Within PBE0@PBE, ZrPtS₄ (space group No. 12) (+1.6% uniaxial strain along [001]) is found to have a computed E_gap of 1.74 eV.
MgB₂I₈ (space group No. 164) was studied in optB88-vdW, where its computed E_gap equals 0.83 eV.
Within DFT-r2SCAN, β-tin(IV) nitride (space group No. 176) is found to have an elastic-constant Debye temperature TD of 335.6 K.
Within PBE0@PBE, GeBi₂Sb₂Te₇ (space group No. 156) (-1.6% biaxial strain in the (0001) plane) (remark: doubtful: the step to a band edge, which was taken from another method's bands, may not hold here) is found to have a computed E_gap of 0.99 eV.
Within GW (G0W0@PBE), carbon dioxide (space group No. 180) is found to have a computed lowest direct bandgap of 9.406 eV.
Within PET-OMAD-S (machine-learned potential), Al₃PAs₂ (space group No. 156) is found to have a formation energy from the elements of -0.47 eV/atom.
Within DFT-PBEsol, LiMgAlF6 (space group P312) is found to have a wavenumber of the lowest-lying optical phonon at the Brillouin zone centre (negative if imaginary) of 187.2 1/cm, a ⟨ε∞⟩ of 2.051, a long-wavelength index of refraction (isotropic average) of 1.432 and a birefringence (ne − no) of -0.011.
PbAl₂SnO₆ (space group No. 123) was studied in SCAN, where its volume equals 10.2 Å³/atom.
Within DFT-PBE, Au₂HgInSn (space group No. 187) is found to have an electronic DOS in a window of about ±0.2 eV centered on the Fermi energy of 0.429 states/eV per atom.
Within DFT (LDA), KNi₂Se₂ (space group No. 139) (+0.8% biaxial strain in the (001) plane) is found to have an electronic DOS in a window of about ±0.2 eV centered on the Fermi energy of 1.046 states/eV per atom.
PbCdS₂ (space group No. 156) (at 1 GPa) was studied in GLLB-SC (remark: doubtful), where its hole conductivity effective mass (directional harmonic mean) equals 0.752 m_0.
Within DFT-PBEsol, AlCo (space group No. 166) is found to have an electronic DOS in a window of about ±0.2 eV centered on the Fermi energy of 0.898 states/eV per atom, a ⟨vF⟩ of 3.481 10⁵ m/s, a degree of spin polarisation around EF of -24.77 %, a maximum local spin moment of 0.620 Bohr magnetons, an intraband plasma frequency ωp (isotropic average) of 5.659 eV and a free-carrier plasma energy in the ab plane of 4.869 eV.
A two-dimensional crystal of Sb₂Se₂Te (+3% biaxial strain in its plane) was studied in DFT-HSE06 (remark: doubtful), where its electron affinity (EA) equals 5.28 eV.
Within HSE06@PBE, GeSi2 (space group C2/m) (+1.5% uniaxial strain along [100]) is found to have a computed E_gap of 0.89 eV.
CaSrTi2O6 (space group P4mm) (+1.5% biaxial strain in the (001) plane) was studied in MACE-MPA-0 (machine-learned potential), where its strain energy equals 4.550 meV atom⁻¹ and its mean in-plane stress (negative in compression) equals 4.057 GPa.
Within TPSS, PdNi₂ (space group No. 164) is found to have an electronic DOS in a window of about ±0.2 eV centered on the Fermi energy of 1.528 states/eV per atom, a ⟨vF⟩ of 2.679 10⁵ m/s, a degree of spin polarisation around EF of -77.07 % and a maximum local spin moment of 0.769 Bohr magnetons.
A two-dimensional crystal of TiHfPTe₂ was studied in rev-vdW-DF2, where its computed E_gap equals 0.00 eV.
Ag₂PbGeSe₄ (space group No. 40) was studied in DFT-PBEsol, where its formation energy from the elements equals -0.24 eV/atom.
Within DFT-PBEsol, FeCo₂Ga (space group No. 65) (+1% biaxial strain in the (001) plane) is found to have a volume of 11.5 Å³/atom. Measurements on unstrained FeCo2Ga (Fm-3m) find a volume of 11.80 Å³/atom (diffraction).
wurtzite aluminum nitride (+1% uniaxial strain along [11-20]) was studied in MEAM (force field), where its volume equals 10.5 Å³/atom. Experimentally, unstrained AlN (P63mc) has a volume of 10.43 Å³/atom (diffraction).
TiCrNi2C2 (space group P-62m) was studied in DFT-PBE, where its formation energy from the elements equals 0.02 eV/atom.
titanium(IV) sulfide (space group No. 164) (+3% biaxial strain in the (0001) plane) was studied in LDA (VWN), where its ⟨vF⟩ equals 2.856 10⁵ m/s.
Within DFT-PBEsol, AlB2P2As (space group P3m1) (+1% biaxial strain in the (10-10) plane) is found to have an electronic DOS in a window of about ±0.2 eV centered on the Fermi energy of 0.234 states/eV per atom, a strain energy of 2.723 meV atom⁻¹ and a mean in-plane stress (negative in compression) of 2.856 GPa.
TiWS₂Te₂ (space group No. 156) was studied in r²SCAN+D3(BJ), where its electronic DOS in a window of about ±0.2 eV centered on the Fermi energy equals 0.289 states/eV per atom.
Mg₂OsH₆ (space group No. 225) was studied in optB88-vdW (remark: without LO-TO splitting), where its highest optical phonon frequency at Γ equals 2090 1/cm.
Within rev-vdW-DF2, cubic SrTiO3 (space group Pm-3m) (+1% uniaxial strain along [111]) is found to have a strain energy of 1.067 meV atom⁻¹ and a tension-positive uniaxial stress of 2.809 GPa.
cubic barium tin oxide (-1.5% uniaxial strain along [001]) was studied in PET-OMat-S (machine-learned potential), where its strain energy equals 2.296 meV atom⁻¹ and its tension-positive uniaxial stress equals -3.395 GPa.
Within DFT-PBEsol, Ag₂HCl (space group No. 166) is found to have a ρ of 7.191 g cm⁻³, an average nearest-neighbor distance of 2.330 Å, a unit-cell edge length a of 3.360 Å, a c lattice constant of 17.87 Å and a mean distance d_avg of the 6 nearest atoms from the Ag site of 2.476 Å.
Within PW91, RuCoCu₄Al₆ (space group No. 10) is found to have a volume of 14.1 Å³/atom.
SnP3 (space group R-3m) was studied in optB88-vdW, where its electronic DOS in a window of about ±0.2 eV centered on the Fermi energy equals 0.236 states/eV per atom.
Cd₂OS (space group No. 156) (+2.4% biaxial strain in the (0001) plane) was studied in PET-OMat-S+D3(BJ) (machine-learned potential), where its volume equals 21.1 Å³/atom.
Within DFT-PBEsol, sodium hydroxide (space group No. 57) (-0.75% biaxial strain in the (010) plane) is found to have a volume of 9.5 Å³/atom. As measured, unstrained NaOH (P21/m) has a volume of 10.98 Å³/atom (diffraction).